Rh2AlSi2 (P-3m1) by DFT-r2SCAN -> V/N 14.3 Å³ per atom
MgAlSbTe (R3m) by DFT-HSE06 -> calculated energy band gap 2.15 eV
Ba2SrCl6 (barium strontium chloride) (I4/mmm) by PBEsol, harmonic -> lowest Γ-point optical phonon frequency (PBEsol, negative if imaginary) 49 cm-1, highest Γ-point phonon frequency without LO-TO splitting (PBEsol) 206 cm-1, min ωph(q) over cell-doubling q (PBEsol, < 0 if imaginary) 24 cm-1, largest imaginary phonon frequency from PBEsol (shown as negative, 0 if none) 0 cm-1, ω_max (PBEsol phonons) 212 cm-1, average phonon frequency (PBEsol) 125 cm-1
CuAlTe2 (copper aluminum telluride) (I-42d) by DFT-r2SCAN (remark: without LO-TO splitting) -> highest Γ-point phonon frequency 319 cm-1
FrUTaO6 (P21) by DFT-r2SCAN -> V/N 17.6 Å³ per atom
blue gold (AuIn2) by r2SCAN, from the optical spectrum -> conduction-electron plasma energy 7.55 eV
Li-Ir-Ga compound Li2IrGa (F-43m) by phonons alone in PBEsol, at 300 K -> electron λ_mfp(300 K) 15.7 nm
antiperovskite Rb3AuO (Pm-3m) by DFT-r2SCAN -> high-frequency dielectric constant ε∞ (r2SCAN) 4.98
Y5PdTe4 (yttrium palladium telluride) (R-3m) by r2SCAN, from the optical spectrum -> conduction-electron plasma energy 2.74 eV
Ho-In compound Ho3In5 (Cmcm) by DFT-r2SCAN (remark: 4f levels left out) -> calculated energy band gap 0.00 eV
Cs2Cu2HfSe4 (cesium copper hafnium selenide) (C222) by DFT-HSE06 -> calculated direct band gap 3.02 eV
Mg-Pb compound MgPb3 (Pm-3m) by DFT-r2SCAN -> ρ 9.29 g/cc, N(EF) 0.296 per eV per atom
CaSbS2Br (Pnma) by r2SCAN+rVV10 -> dn_avg/dP 33.98 10⁻³ per GPa, stress-optical constant C_max 43.9 per TPa, maximum acousto-optic figure of merit M2 for longitudinal waves 75.43 10⁻¹⁵ s³/kg, maximum Brillouin figure of merit n⁷p²/(ρv) 3059 10⁻⁹ m² s/kg
KICl2 (Pa-3) by DD-RSH-CAM with spin-orbit coupling -> calculated DD-RSH-CAM minimum direct gap minus fundamental gap 0.05 eV
Be2SiO4 (R-3), element: Si, hole: whole by r2SCAN, with a whole hole -> energy of the first inflection in the silicon K-edge XANES in the full core-hole (FCH) approximation 1846.9 eV, photon energy of the first Si K-edge NEXAFS peak (FCH) 1847.5 eV, full-core-hole (FCH) Si 1s photoabsorption cross section at the lowest-energy peak 0.755 Mb, position of the silicon K-edge absorption maximum in the full core-hole (FCH) approximation 1847.5 eV
ZrCuSn (F-43m), wavelength: 633, thickness: 10 by DFT-PBE -> yellowness (b*) -5, C* (CIE L*C*h) 6, solar absorptivity of a planar surface 53 %, daylight transmission through a film of thickness 10 nm 24 %, spectral bandwidth of optical hyperbolicity 0.00 eV
ordered AuBr0.5Cl0.5 (Pmma) by DFT-HSE06 -> calculated direct band gap 2.69 eV
AcGe3 (P63/mmc) by DFT-r2SCAN -> ρ 7.82 g/cc, energy above the lowest-energy combination of other phases 87 meV/atom, cohesive energy (E_coh) 4.24 eV atom⁻¹, N(EF) 0.41 per eV per atom
CuZn3RhO5 (P3m1), temperature: 300 by Boltzmann equation in PET-MAD, on a structure that the potential relaxed and DFT didn't -> off-diagonal share of the lattice thermal conductivity at room temperature in an MLIP-based BTE calculation 1 %, fractional four-phonon scattering rate Γ4/Γ_tot of heat-carrying phonons at room temperature from the Boltzmann transport equation (BTE) using an ML interatomic potential 10 %, phonon MFP at 50% of cumulative κL at room temperature from the Boltzmann transport equation with an MLIP 59.8 nm
Rb4WO5 (rubidium tungsten oxide) (C2) by r2SCAN, for its lowest face -> surface formation energy per unit area 0.30 J m-2
Fe3GeTe2 (P63/mmc) by DFT-PBE -> ρ 6.75 g/cc, energy above the lowest-energy combination of other phases 21 meV/atom, cohesive energy (E_coh) 4.01 eV atom⁻¹, N(EF) 0.54 per eV per atom; vs expt.: density = 7.3 g/cm³ (hexagonal, calculated from X-ray cell)
Lu-Ru-Zn compound Lu2RuZn (P4/mmm) by DFT-PBEsol -> logarithmically averaged phonon energy ħω_log 11.4 meV, London penetration depth λL in the clean limit 42 nm, ξ0 (clean limit) 4884 nm, λep⟨(ħω)²⟩ 66 meV²
Cs3OI (P63/mmc) by r2SCAN+rVV10 -> V/N 38.9 Å³ per atom
NH4Na2I3 (Cm) by DFT-r2SCAN -> ε_inf 3.08
AcTe3S (P4/nmm), wavelength: 633, thickness: 10 by DFT-r2SCAN -> C* (CIE L*C*h) 6, solar absorptivity of a planar surface 38 %, daylight transmission through a film of thickness 10 nm 56 %, spectral bandwidth of optical hyperbolicity 2.95 eV
RbNaSO3 (P-3m1) by r2SCAN+rVV10 -> magnetic moment 0.00 μB per atom
FePSe (P21/c) by Boltzmann equation in r2SCAN -> off-diagonal fraction κOD/κL at room temperature (BTE, r2SCAN) 1 %, r2SCAN direction-averaged lattice thermal conductivity κL at room temperature 30.1 W/(m·K), max-to-min anisotropy ratio of the phonon thermal conductivity at room temperature from r²SCAN BTE calculations 1.34, minimum over directions of the lattice thermal conductivity κl at room temperature from r2SCAN Boltzmann transport 24.88 W/(m·K), r2SCAN BTE mode-averaged phonon linewidth normalized by frequency at room temperature 0.2 %
olivine-type Mg2SnSe4 by r2SCAN+rVV10 -> V/N 25.0 Å³ per atom
Sr2ZrSi3O10 (P-1) by DFT-r2SCAN -> static relative permittivity 12.7
WP2H (R-3m) by r2SCAN+rVV10 -> V/N 14.7 Å³ per atom
AgZnAuI4 (silver zinc gold iodide) (I-4) by DFT-r2SCAN -> V/N 35.2 Å³ per atom
cotunnite-type PbBr2 by DFT-HSE06 -> calculated direct band gap 4.14 eV; vs expt.: band gap = 4.1 eV (8 K, two-photon excitation spectroscopy)